GW (G0W0 from r2SCAN) predicts that potassium lanthanum niobium oxide (K2LaNb5O15) [P4/mbm] (-2.4% biaxial strain parallel to (001)) has a calculated lowest direct bandgap of 3.557 eV.
DFT-HSE06 gives Sr3Sb2O8 [R-3m] ((0001) in-plane biaxial strain of +2%, no out-of-plane cell relaxation) a calculated lowest direct bandgap of 4.364 eV.
HISS gives ordered Mg0.5Cd0.25Zn0.25O [P3m1] (+2.4% biaxial strain parallel to (0001)) a calculated lowest direct bandgap of 3.042 eV and a hole effective mass (harmonic mean over directions) of 1.256 m_e.
revPBE0 gives Pb3Mg3SSe5 [P3m1] (applied [0001]–[1-100] shear of +3%) a calculated lowest direct bandgap of 2.056 eV.
DD-RSH-CAM predicts that InAsS3Se [P1] has a calculated lowest direct bandgap of 3.563 eV.
MS-B86bl gives C6H4BClF3AsO2 [C2/c] a calculated lowest direct bandgap of 3.093 eV.
r2SCAN0 predicts that CuAgCdGeSe2Te2 [P1] has a calculated lowest direct bandgap of 1.461 eV.
mTASK gives Sb2SSe2 [C2/m] (at 0.5 GPa) a calculated lowest direct bandgap of 1.480 eV. Experimentally, Sb2SSe2 (alloy, Pnma) has a band gap of 1.25 eV (nanostructure, optical absorption).
HSE06@PBE predicts that ordered GeSe0.5Te0.5 [P21/m] (applied [100]–[010] shear of +2.25%) (remark: doubtful: the k-points may have missed a band edge, or a crossing of bands) has a calculated lowest direct bandgap of 0.482 eV.
DFT-HSE06 predicts that RbGeCl3 [R-3] has a calculated lowest direct bandgap of 5.208 eV. Experimentally, RbGeCl3 (P21/m) has an optical gap of 3.9 eV (powder, UV-visible absorption edge).
DD-PBE0 gives C6Cl4O2 [P21/c] (at 4.5 GPa) a calculated lowest direct bandgap of 2.953 eV.
DFT-HSE06 predicts that the Be-Co-Ir-Al compound Be8CoIrAl2 [P-4m2] (-0.5% uniaxial deformation along [100]) (remark: doubtful: the k-points may have missed a band edge, or a crossing of bands) has a calculated lowest direct bandgap of 0.986 eV.
DFT (LDA) gives barium zirconium lead oxide (Ba2ZrPbO6) [P4/mmm] a calculated lowest direct bandgap of 0.904 eV.
r2SCAN+D3(BJ) gives C4H4BI3N2 [P-1] a calculated lowest direct bandgap of 1.789 eV.
DFT-PBEsol predicts that potassium gold copper selenide (K2AuCuSe2) [C2/m] (constrained to the Rb2AuCuSe2 lattice) has a calculated lowest direct bandgap of 1.358 eV.
DFT-HSE06 gives CuBS2 [P21] (-0.75% uniaxial deformation along [001]) a calculated lowest direct bandgap of 2.195 eV, a hole effective mass (harmonic mean over directions) of 1.557 m_e, a strain energy per atom of 0.463 meV/atom and a tension-positive uniaxial stress of -0.909 GPa. Measurements on unstrained CuBS2 (I-42d) find a band gap of 3.61 eV (powder, UV-Vis diffuse reflectance).
PBE0 predicts that Mg3S2Te [P-3m1] (-2% uniaxial deformation along [11-20]) has a calculated lowest direct bandgap of 2.330 eV.
SCAN0 predicts that CSe [Pnma] (at 0.5 GPa) has a calculated lowest direct bandgap of 4.835 eV.
CAM-B3LYP predicts that GeAsSe [Pnna] has a calculated lowest direct bandgap of 5.239 eV.
DFT-r2SCAN gives sodium vanadium nitride (NaVN2) [Fd-3m] a calculated lowest direct bandgap of 0.804 eV.
DFT-HSE06 gives Ba3As2Sb [P-62m] (-1.2% biaxial strain parallel to (10-10)) a calculated lowest direct bandgap of 1.105 eV, a strain energy per atom of 1.919 meV/atom and an average in-plane stress (tensile positive) of -0.629 GPa.
DFT-PBEsol gives LN-type ZnTiO3 (applied [0001]–[1-100] shear of +2.25%) a calculated lowest direct bandgap of 2.839 eV. As measured, unstrained ZnTiO3 (R-3) has a band gap of 3.1 eV.
SCAN0 predicts that NaNbO3 [Pm-3m] has a calculated lowest direct bandgap of 4.957 eV. In the lab, NaNbO3 (Pbcm) shows a smallest direct gap of 4.45 eV (295 K, spectroscopic ellipsometry).
DD-RSH-CAM predicts that C10H9N3 [P-1] (pressurized to 2 GPa) has a calculated lowest direct bandgap of 4.864 eV.
DD-r2SCANH predicts that strontium bismuth lead oxide (SrBi2PbO6) [R3] has a calculated lowest direct bandgap of 3.435 eV and a median optical excitation energy of 7.176 eV.
DD-r2SCANH predicts that ordered InMo0.5W0.5N3 [R3] has a calculated lowest direct bandgap of 2.633 eV and a median optical excitation energy of 4.749 eV.
HSE06+D3 predicts that C14H16Cl2N2O6 [P-1] (pressurized to 1.5 GPa) has a calculated lowest direct bandgap of 2.513 eV.
evGW@r2SCAN predicts that magnesium niobium oxide (Mg3Nb6O11) [P-3m1] ((10-10) in-plane biaxial strain of +1.5%, no out-of-plane cell relaxation) has a calculated lowest direct bandgap of 1.888 eV.
r2SCAN+D3(BJ) gives C6H10Se6 [C2] (pressurized to 6 GPa) a calculated lowest direct bandgap of 1.230 eV.
DD-RSH-CAM gives CaMgSi2P4 [I-4] a calculated lowest direct bandgap of 1.993 eV.
DFT-r2SCAN gives calcium fluoride (CaF2) [P63/mmc] (pressurized to 8 GPa) a calculated lowest direct bandgap of 7.283 eV. Experimentally, CaF2 (fluorite, Fm-3m) at ambient pressure has a smallest direct gap of 11.7 eV (single crystal, Γ15-Γ1 interband transition, above exciton peak, reflection spectra).
rVV10 predicts that La2CCl2 [P-3m1] (on the lattice of Gd2CCl2) (remark: doubtful: the gap is so narrow that the bands may be crossed or inverted) has a calculated lowest direct bandgap of 0.178 eV.